First-principles data

Crystal; Symmetry; System; Method; Remark; Result; expt.
C3PZr4; No. 166; neutral vacant zirconium site (Va(Zr)) (3-fold site), supercell size: 32 atoms; DFT-r2SCAN; -; DOS within ~0.4 eV of E_F 0.245 states/eV per atom; -
(111)-oriented H2Ta surface; No. 225; 10.4-Å-thick slab; TM; -; surface energy σ 1.34 J m⁻²; -
HfTaAg; P4/nmm; (001) surface, 9.6 Å film; DFT-HSE06; -; work function Φ 4.28 eV; -
CsCuF3; P4/mbm; (101) surface, 10.0 Å film; DFT-PBEsol; -; largest atomic spin magnetic moment 0.592 Bohr magnetons; -
Ti2ZnGe3; Amm2; -; PET-OMat-S (machine-learned potential); -; compression modulus 105 GPa; -
Pd2Se3Sn; No. 147; neutral helium interstitial defect (He(i)), supercell size: 36 atoms; DFT-r2SCAN; -; maximum change in position of a host atom 0.081 Å; -
(100)-oriented Ag3Au4Pd surface; No. 139; 4.0-Å-thick slab; r²SCAN+SOC; -; DOS within ~0.2 eV of E_F 0.251 states/eV per atom; -
(110)-oriented Ni2Ta3 surface; No. 139; 4.5-Å-thick slab; DFT-HSE06; -; DOS within ~0.2 eV of E_F 0.799 states/eV per atom; -
(10-11)-oriented AgCo2Sn4 surface; No. 166; 3.6-Å-thick slab; DFT-r2SCAN; doubtful; DOS within ~0.2 eV of E_F 0.730 states/eV per atom; -
Se2V; No. 194; free-standing 2D crystal, 1 layer thick; rVV10; -; heat of formation -0.54 eV atom⁻¹; -
H2O5SeV; No. 2; sulfur atom occupying an oxygen lattice site (S(O)) (next to 1 Se and 2 V), 1/20 substitution; HSE06+D3(BJ); -; "calculated energy separation between the highest filled and lowest empty states 3.287 eV; net spin magnetic moment per cell 4 Bohr magnetons; largest atomic spin magnetic moment 0.823 Bohr magnetons"; -
LaMgPd; No. 189; -; AM05; -; DOS within ~0.4 eV of E_F 0.755 states/eV per atom; -
Sn3Sr2Zn5; No. 99; neutral antisite tin on the zinc sublattice (Sn(Zn)) (next to 2 Sn and 2 Zn), vs. pure elements, 30 atoms/cell; PET-MAD-S 1.6 (machine-learned potential); -; defect formation enthalpy ΔH_f 0.12 eV; -
NbS8Se2Sn4; No. 164; chlorine atom occupying a selenium lattice site (Cl(Se)), 1/6 substitution; r²SCAN+D3(BJ); -; DOS within ~0.4 eV of E_F 0.239 states/eV per atom; -
CuGaGeZr; No. 129; neutral vacant germanium site (Va(Ge)), vs. pure elements, 32 atoms/cell; optPBE-vdW; doubtful: it includes the strain energy of another functional's geometry; defect formation enthalpy ΔH_f 2.23 eV; -
(001)-oriented Ir2Ni surface; No. 62; 15.8-Å-thick slab; HISS; -; calculated band gap 0.00 eV; -
PoSe3; No. 229; silver atom occupying a polonium lattice site (Ag(Po)), 1/16 substitution; DFT-PBEsol; doubtful: the k-mesh, or the interpolation on it, may be too coarse; DOS within ~0.4 eV of E_F 0.420 states/eV per atom; -
wurtzite AlAs; P63mc; (11-20) surface, 18.0 Å film; DFT-PBEsol; -; ionisation energy 5.31 eV; AlAs (F-43m): ionisation energy = 6 eV
(100)-oriented CoMoNi2Si5 surface; No. 119; 7.5-Å-thick slab; DFT-HSE06; doubtful: it includes the strain energy of another functional's geometry; surface energy σ 1.84 J m⁻²; -
PuSb; No. 225; -; DFT-PBEsol; -; magnetization M 2.51 μB per atom; saturation moment per atom = 0.335 μB (magnetization along the easy [100] axis)
CaPtSb; No. 62; bismuth atom occupying an antimony lattice site (Bi(Sb)), 1/8 substitution; DFT-HSE06; -; DOS within ~0.4 eV of E_F 0.319 states/eV per atom; -
Cu2SnTe3; No. 8; bismuth atom occupying a copper lattice site (Bi(Cu)), 1/10 substitution; PET-MAD-S 1.6 (machine-learned potential); -; energy of substitution 1.37 eV; -
AlCo2Si; No. 123; -; DFT-HSE06; -; calculated band gap 0.00 eV; -
FeLa2LiO6; No. 148; platinum atom occupying an iron lattice site (Pt(Fe)), 1/4 substitution; r²SCAN+rVV10; not the ground state; "net spin magnetic moment per cell 10 Bohr magnetons; largest atomic spin magnetic moment 2.441 Bohr magnetons"; -